First-principles data

1. ordered Ta0.5Nb0.5Os4 [C2, no. 5]: the RPA on the bulk modulus (on r2SCAN's orbitals) bulk modulus K calculated within the RPA 364 GPa
2. B6P [R-3m, no. 166]: the RPA on the bulk modulus (on r2SCAN's orbitals) bulk modulus K calculated within the RPA 207 GPa [measured: bulk modulus 192 GPa (rhombohedral, alpha-boron related, powder, 300 K, synchrotron X-ray diffraction in diamond anvil cell)]
3. RuCuZn2 [Cmcm, no. 63]: the RPA on the bulk modulus (on r2SCAN's orbitals) bulk modulus K calculated within the RPA 152 GPa
4. Li2(OH)Cl [Pnma]: the RPA on the bulk modulus (on r2SCAN's orbitals) bulk modulus K calculated within the RPA 26 GPa
5. TaReB [Pmma]: the RPA on the bulk modulus (on r2SCAN's orbitals) bulk modulus K calculated within the RPA 324 GPa
6. NiGaAl [F-43m, no. 216]: the RPA on the bulk modulus (on r2SCAN's orbitals) bulk modulus K calculated within the RPA 115 GPa